Simulation summary

With DFT-r2SCAN, we obtain for Hf5Ru3 (space group P4/mmm) an average DOS within approximately ±0.2 eV of the Fermi level of 0.641 states/eV per atom, a VRH shear modulus G of 89.72 GPa, a polycrystalline Young's modulus (Hill) of 229.2 GPa, a C11 of 339.9 GPa, a C12 of 91.23 GPa and a C13 of 105.0 GPa. With SevenNet-l3i5 (machine-learned potential), we obtain for Nb2Ti3V4 (space group P-3m1) (remark: doubtful: it relaxed to a cell whose proportions differ from the given one's by over 8%; without LO-TO splitting) a highest Γ-point phonon frequency of 223 1/cm. In experiments on Cu2ZnSn(S0.25Se0.75)4 (alloy, kesterite, I-4), the optical gap is 1.1 eV (film, solar cell absorber, S/(S+Se) ratio by EDS, external quantum efficiency). Calculations on Cu2ZnSnSSe3 (space group P1) with r2SCAN0 yield a theoretical bandgap of 1.8 eV. With r2SCAN+rVV10, we obtain for Os4Rh5 (space group I4/mmm) an average DOS within approximately ±0.2 eV of the Fermi level of 0.773 states/eV per atom. Calculations on CrCu2ZnN (space group P4/mmm) with PBEsol+SOC yield a magnetization M of 0.3 μ_B/atom. Calculations on Ba2AgSbO6 (space group I4/m) (+1.2% uniaxial strain along [001]) with DFT-HSE06 yield an atomic volume of 15 Å^3/atom. Calculations on Ti3NbCu2 (space group P4/mmm) (-1.2% biaxial strain in the (100) plane) with PET-OMat-S (machine-learned potential) yield an atomic volume of 16 Å^3/atom. Calculations on C7Br9N (space group Fdd2) with r2SCAN+D4 (remark: doubtful) yield a hole effective mass mh* harmonically averaged over directions of 5.156 m₀. With HSE06+D3, we obtain for C4H5ClN2O4 (space group P21/c) (remark: doubtful) a hole effective mass mh* harmonically averaged over directions of 9.143 m₀. As measured, RbF (Fm-3m) has a static permittivity of 6.5 (table mostly at 300 K). Calculations on rock-salt rubidium fluoride with DFT-PBEsol yield a total (electronic + ionic) dielectric constant of 7. Calculations on LiScTe2 (space group Pnnm) with DFT-HSE06 (remark: doubtful: it includes the strain energy of another functional's geometry) yield a total energy with respect to the P-3m1-ordered phase of 41.63 meV/atom. With DFT-HSE06, we obtain for WRuNiSi3 (space group R3m) a theoretical minimum direct band gap of 0.723 eV. When UAu2 (P6/mmm) is measured, the ordered moment is 1 μB (for U, 2 K, magnetometry and neutron diffraction). With PBEsol+SOC, we obtain for UAu2 (space group P6/mmm) (remark: not the ground state) an average DOS within approximately ±0.2 eV of the Fermi level of 1.802 states/eV per atom, a maximum spin magnetic moment on a single atom of 1.899 Bohr magnetons and a max. abs. orbital moment on a single atom of 1.292 Bohr magnetons. With PBEsol+DMFT, we obtain for Pt5Co2Sn (space group I4/mmm) a theoretical bandgap of 0.0 eV. With DFT-HSE06, we obtain for Cu2In2S3Te (space group C2) (at p = 3 GPa) a first-shell In bond distance (max.) of 2.717 Å and a dilatation ΔV/V of -4.528 %. Calculations on Cr4Al3 (space group I4/mmm) (ε_biax = -1.6% in the (001) plane) with MACE-MPA-0 (machine-learned potential) yield a total energy per atom referenced to zero strain of 5.823 meV/atom and a half-trace of the in-plane stress tensor (compression negative) of -4.563 GPa.